{"formula": "Cs2ScBiTe4", "sg": "P2/m", "xc": "PBEsol", "cell volume per atom [Å^3/atom]": 37.2}
{"formula": "Zn2Sn2AsBiSb2", "sg": "C2", "xc": "HSE06", "cell volume per atom [Å^3/atom]": 30.7}
{"formula": "AgGaSe2", "sg": "P3m1", "xc": "MS-PBEl", "cell volume per atom [Å^3/atom]": 25.9, "lab value": "AgGaSe2 (I-42d): volume 24.26 Å³/atom (diffraction)"}
{"formula": "Y4S", "sg": "R-3m", "xc": "optB88-vdW", "cell volume per atom [Å^3/atom]": 28.5}